Simulation summary

Cu2Cd0.5Mn0.5SiS4 (Pmn21), random alloy; r²SCAN; mean magnitude of m_s(Mn) inside atomic spheres 4.19 μB
Mn3SiO4F2 (Pnma), (010) surface, ending in Mn over F, from the bulk band edges; HSE; conduction band minimum below the vacuum level 1.75 eV
Mg3CaSiN4 (I4_1/a, no. 88), V_N (q = 0), Wyckoff site 16f, x = 0.09, y = 0.42, z = 0.18, N-rich chemical potential; r²SCAN; formation energy E_f 4.43 eV
Bi2Mn2Ca(001) surface (P2_1/m, no. 11), terminated by Bi over Mn; r²SCAN; sphere-integrated magnetic moment of the topmost manganese atoms 4.27 μB
Al0.75Ga0.25N (P6_3mc, no. 186), substitutionally disordered alloy; HSE; calculated VBM–CBM gap 4.89 eV [observed: Al0.75Ga0.25N (alloy, wurtzite, P63mc): band gap 5.25 eV (film, 300 K, deep-UV photoluminescence)]
uranium nitride chloride(001) surface (P4/nmm, no. 129), terminated by Cl over U; r²SCAN; surface formation energy 0.20 J/m2
NiIrO4 (Cmmm), (110) surface, ending in O over O and Ir; r²SCAN; work function Φ 7.45 eV
disilicon dinitride oxide (Cmc2_1, no. 36), (V_O–N_O) defect complex; HSE (remark: at or just beyond a band edge in HSE06); transition level ε(2-/3-) measured from the VBM 6.64 eV; transition level ε(2-/3-) measured down from the CBM -0.04 eV